trigonal Pt₂TiS₂Se₄ (P3m1, no. 156), neutral missing Ti atom (V_{Ti}), relative to the pure elements, supercell of 36 atoms by PET-MAD-S 1.6 (machine-learned potential) (remark: doubtful: it includes the strain energy of another functional's geometry) => defect formation enthalpy ΔHf 5.9 eV
monoclinic ThTe₂I₂ (C2/m, no. 12), isolated sheet, layer count 1 by rVV10 => valence band maximum below the vacuum level 5.6 eV
orthorhombic NiFeB (Ima2, no. 46), neutral missing B atom (V_{B}), 24-atom supercell by GGA-PBEsol => density of electronic states g(E) within roughly 0.4 eV on either side of the Fermi level 0.832 states/eV per atom, DOS spin polarization near EF -41.11 %, net spin magnetization integrated over the cell 18.47 Bohr magnetons, largest on-site spin moment 2.133 Bohr magnetons
orthorhombic ordered GaP₀.₅Sb₀.₅ (Pmn2₁, no. 31), (110) facet, 10.7 Å thick film by MS2 => CBM depth below vacuum 4.0 eV
rhombohedral TlYbSSe (R3m, no. 160), (11-20) facet, 4.2 Å thick film by PET-OMat-S (machine-learned potential) => E_surf 0.4 J m-2
monoclinic dimercury sulfate (P2/c, no. 13), neutral missing Hg atom (V_{Hg}), relative to the pure elements, supercell of 28 atoms by rev-vdW-DF2 => defect formation enthalpy ΔHf 2.2 eV
hcp Ir (P63/mmc), (10-10) surface, 11.8 Å film by WC => density of electronic states g(E) within roughly 0.2 eV on either side of the Fermi level 1.388 states/eV per atom
trigonal WSSe (P-3m1, no. 164), isolated sheet, layer count 1 by PBE+D3(BJ) => calculated band gap 1.8 eV; vs measured: WSSe (P3m1): optical gap = 1.89 eV (film, 1 layer, 4 K, reflectance contrast and photoluminescence)
rhombohedral PdNi (R-3m, no. 166), (11-20) facet, 5.4 Å thick film by GGA-PBE => vacuum work function 4.7 eV
PbTl, (11-20)-oriented slab, slab thickness ca. 10 Å, Miller indices {110} in the underlying cubic lattice, In substitution at the outermost Pb positions by GGA-PBEsol => vacuum work function 3.9 eV
orthorhombic ordered Zr₀.₅Ti₀.₅O₂ (P2₁2₁2, no. 18), (010) facet, 10.3 Å thick film by HSE06 => valence band maximum below the vacuum level 7.7 eV
orthorhombic NbVS₄ (Cmmm, no. 65) by GGA-PBEsol => density of electronic states g(E) within roughly 0.4 eV on either side of the Fermi level 0.651 states/eV per atom
YAlO3 (R-3c) by GGA-PBE => formation energy from the elements -3.3 eV per atom; vs measured: YAlO3 (perovskite, Pnma): formation enthalpy = -1813.4 kJ/mol (298 K)
cubic B₄SbP₃ (P-43m, no. 215), neutral P-on-B antisite (P_{B}), 32-atom supercell by GGA-PBE => calculated width of the largest electronic gap close to EF 0.244 eV, calculated gap between the highest occupied and lowest unoccupied levels 0.000 eV
monoclinic YLiO₂ (P2₁/c, no. 14), (010) facet, 12.2 Å thick film by GGA-PBE => valence band maximum below the vacuum level 4.6 eV
Ta (Im-3m), (110) surface, 7.0 Å film by BLYP => vacuum work function 4.3 eV; vs measured: work function = 4.8 eV (single crystal, (110) face, linear temperature fit extrapolated to 0 K, thermionic emission)
monoclinic ordered CdS₀.₂₅Se₀.₂₅Te₀.₅ (Cm, no. 8), (010) facet, 6.6 Å thick film by GGA-PBE => calculated band gap 1.6 eV
MgFeF4 (Cmmm), (010) surface, 10.2 Å film by PET-OMat-S (machine-learned potential) => E_surf 0.6 J m-2
cubic ordered Mg₀.₇₅Zn₀.₂₅O (Pm-3m, no. 221), substitutional Ag impurity at the Zn site (Ag_{Zn}), 1/4 substitution by HSE06 => calculated width of the largest electronic gap close to EF 2.934 eV, calculated gap between the highest occupied and lowest unoccupied levels 0.000 eV
CuZn (R-3m), Ga substituting for Zn, 1 in 16 by GGA-PBEsol => density of electronic states g(E) within roughly 0.4 eV on either side of the Fermi level 0.264 states/eV per atom
tetragonal ZnAg₂ (I4/mmm, no. 139), substitutional Li impurity at the Zn site (Li_{Zn}), 1/9 substitution by PET-OMat-S (machine-learned potential) => substitution energy -0.5 eV
PbCdSSe (R3m) by PET-OMAD-S (machine-learned potential) => wavenumber of the lowest-lying optical phonon at the Brillouin zone centre (negative if imaginary) 64.97 cm-1
Au3AgIn (P3m1) by GGA-PBE => lattice parameter a 4.614 Å, c 5.711 Å
columbium, (111) facet, 6.7 Å thick film by ADP (force field) => E_surf 2.0 J m-2; vs measured: Nb (Im-3m): mean surface energy = 2.1 J/m² (high temperature, printed temperature unit doubtful)
YIrAl (Imma) by GGA-PBEsol => incompressibility 144 GPa
WC-type tantalum monoarsenide, (11-20) facet, 8.4 Å thick film by GGA-PBEsol => vacuum work function 4.4 eV
monoclinic ordered In₀.₅Ga₀.₅AlO₃ (Cm, no. 8), substitutional Zn impurity at the Al site (Zn_{Al}) (6-fold site), 1/6 substitution by PET-OMat-S (machine-learned potential) => substitution energy 5.2 eV
PtSnNbSe₆, isolated sheet by GGA-PBEsol => formation energy from the elements -0.4 eV per atom
gallium monoarsenide, neutral As-on-Ga antisite (As_{Ga}), 32-atom supercell by GGA-PBEsol => average nearest-neighbor outward relaxation at the defect site 0.132 Å, maximum host-atom displacement 0.132 Å
Cu (Fm-3m) by LDA => density of electronic states g(E) within roughly 0.2 eV on either side of the Fermi level 0.296 states/eV per atom, avg. Fermi velocity vF 10.97 10⁵ m/s
monoclinic ordered Ge₀.₀₆₂₅Si₀.₉₃₇₅ (Cm, no. 8), substitutional In impurity at the Si site (In_{Si}) (site 3 of 15), 1/45 substitution by r²SCAN (remark: doubtful) => substitution energy 0.9 eV
monoclinic ordered BiSbS₀.₅Te₂.₅ (Pm, no. 6), isolated sheet, 2-layer-thick film by PBE+D3(BJ) (remark: doubtful) => valence band maximum below the vacuum level 5.2 eV